DFT (PBEsol) gives AlGaInN3 (P3m1, trigonal) (under uniaxial strain of +3.6% in the [0001] direction, other dimensions fixed) a computed min. direct gap of 0.249 eV.
PET-OMat-S (machine-learned potential) gives AuIn3Ni2 (Cmmm, orthorhombic) (remark: without LO-TO splitting) a top zone-centre optical mode of 211 cm-1.
DFT (PBEsol) gives CoMoSi4 (R-3m, rhombohedral) an atomic volume of 14.0 Å³ per atom.
SevenNet-0 (machine-learned potential) predicts that Li2NbOsS6 (R3) has a lowest Γ-point phonon frequency excluding acoustic modes (imaginary reported as negative) of 67.94 cm-1.
DFT (PBEsol) predicts that ordered Ga1.5Al0.5O3 (R3, rhombohedral) (under uniaxial strain of -2.4% in the [1-100] direction) has an atomic volume of 9.3 Å³ per atom.
In experiments on unstrained BaO3Ti (phase not stated), the density is 6.02 g/cm³ (with 0.45 wt% Fe2O3). In experiments on unstrained BaO3Ti (rhombohedral, R3m), a = 5.656, c = 6.951 Å (hexagonal axes). DFT (PBEsol) predicts that rhombohedral BaO3Ti (R3m, rhombohedral) (under uniaxial strain of -1.6% in the [0001] direction) has a unit-cell parameter a of 5.669 Å, a length of lattice vector c of 6.844 Å, a crystallographic density D_x of 6.098 g/cc, a nearest-neighbor distance averaged over all atoms of 2.066 Å, a shortest bond length from O to its first coordination sphere of 1.893 Å and a distance from oxygen to the furthest atom in its first coordination sphere of 1.893 Å.
revPBE gives CuNi2Pb (P3m1, trigonal) a computed bandgap energy of 0.00 eV.
Experiment gives InP (F-43m) a volume of 25.41 Å³/atom (diffraction). DFT (PBE) gives InP (P-6m2) an atomic volume of 22.0 Å³ per atom.
In experiments on unstrained LiNbO3 (R3c), the smallest direct gap is 3.8 eV (single crystal, optical absorption). GLLB-SC predicts that rhombohedral LiNbO3 (R3c, rhombohedral) (under uniaxial strain of +1% in the [1-100] direction) has a computed min. direct gap of 5.981 eV.
Measurements on InTe (P63/mmc) find a band gap of 1.8 eV (film, 2 layers, scanning tunnelling spectroscopy). GW (G₀W₀@PBEsol) predicts that InTe (P63/mmc) (remark: doubtful: the step to a band edge, which was taken from another method's bands, may not hold here) has a computed min. direct gap of 0.801 eV.
DFT (r2SCAN) predicts that ZrTi3O8 (P2/m) (-3% biaxial strain in the (010) plane, other dimensions held) has a lowest Γ-point phonon frequency excluding acoustic modes (imaginary reported as negative) of 56.82 cm-1, a one-third of the trace of the high-frequency dielectric tensor of 6.362 and a mean long-wavelength refractive index of 2.522.
DFT (PBE) predicts that Se8SiTi3 (C2/m, monoclinic) has an electronic DOS in a window of about ±0.4 eV centered on the Fermi energy of 0.355 states/eV per atom.
DFT (PBEsol) predicts that ordered Ta0.2Nb0.8P (P-6m2, hexagonal) (biaxial ε_∥ = -2%, (0001) plane) has a computed bandgap energy of 0.00 eV.
DFT (r2SCAN) predicts that Na3B2Ta2NbO12 (Amm2) has a ΔE_f of -2.77 eV/atom.
DFT-LDA gives PtSe4W (P-3m1, trigonal) (remark: doubtful) an electronic DOS in a window of about ±0.2 eV centered on the Fermi energy of 0.203 states/eV per atom.
DFT (PBE) predicts that C2Hf5N3 (C2/m, monoclinic) has a shortest bond length from C to its first coordination sphere of 2.269 Å and a distance from carbon to the furthest atom in its first coordination sphere of 2.289 Å.
PET-MAD-S 1.6+D3(BJ) (machine-learned potential) predicts that ordered W0.5Mo0.5O2 (P-6m2, hexagonal) (remark: without LO-TO splitting) has a top zone-centre optical mode of 786 cm-1.
PET-OMat-S (machine-learned potential) predicts that Ba2F3H3Na2 (P-4m2, tetragonal) (under 3 GPa pressure) has an atomic volume of 14.7 Å³ per atom.
DFT (PBE) predicts that RbAgBr2 (P-3m1) has a unit-cell parameter a of 4.430 Å, a length of lattice vector c of 7.646 Å, a crystallographic density D_x of 4.512 g/cc and a nearest-neighbor distance averaged over all atoms of 3.095 Å.
DFT (PBEsol) gives Nb4Zn3Al6Si3 (Pmm2) a unit-cell parameter a of 3.703 Å, a unit-cell edge length b of 7.459 Å, a length of lattice vector c of 8.686 Å, a crystallographic density D_x of 5.633 g/cc, a nearest-neighbor distance averaged over all atoms of 2.622 Å and a shortest bond length from Zn to its first coordination sphere of 2.627 Å.
optB88-vdW gives YNbCS (R3m) a computed bandgap energy of 0.00 eV.
SCAN predicts that a 2D sheet of Mo2NbS5Se has a computed bandgap energy of 0.00 eV.
Tersoff (force field) predicts that SiGe (R-3m) (-0.5% biaxial strain in the (11-20) plane) has an energy difference ΔE with respect to the unstrained lattice of 0.643 meV atom⁻¹ and an average in-plane stress (tensile positive) of -0.966 GPa.
HSEsol gives Pb2HfRuO6 (C2/m) a magnetic moment per atom of 0.20 μB/atom.